Computed values

At the r²SCANh level, rock-salt CaO (space group Fm-3m) shows a formation energy of -3.22 eV per atom. In the lab, CaO (Fm-3m) shows a formation enthalpy of -635 kJ/mol (298 K, Kubaschewski thermochemical tables).
According to MS2, tetragonal TlInSe2 (space group I4/mcm) has a lattice constant a of 8.073 Å and a lattice constant c of 6.850 Å. Experimentally, it has a = 8.075 Å.
At the B3LYP level, orthorhombic Sn3ZnCs2Se8 (space group P212121, orthorhombic) (remark: it relaxed far from the starting structure) shows a formation energy of -0.79 eV per atom.
According to r²SCAN, rhombohedral Bi (space group R-3m) has a longitudinal speed of sound of 2.24 km/s, a transverse speed of sound of 1.21 km/s and a Debye temperature of 114 K. Experiment gives it a longitudinal speed of sound of 2.18 km/s (polycrystal, 293 K), a transverse speed of sound of 1.1 km/s (polycrystal, 293 K) and a Debye temperature of 119 K (rhombohedral).